Ge4NiPd2Pt (Pm, No. 6), under biaxial strain of -3% in the (100) plane by DFT-PBEsol → longest distance from Ni to its first shell of neighbours 2.515 Å, strain normal to the (100) plane 3.696 %
In2GaAlSe6, sheet, +6% biaxial strain in its plane by DFT-PBE → electron effective mass 0.36 m_e
BaB6 (Pm-3m), -3.6% biaxial strain in the (110) plane by PET-OMAD-S+D3(BJ) (machine-learned potential) → lowest optical phonon at the zone centre (negative if imaginary) 198.1 cm⁻¹
full-Heusler GeMnNi2 by DFT-PBE → density 8.312 g/cm³, mean distance to the nearest neighbour 2.514 Å, lattice constant a 5.806 Å, mean distance from the Ge site to its 8 nearest neighbours 2.514 Å [experiment: a = 5.822 Å (L2_1 Heusler, cubic, 300 K, x-ray diffraction)]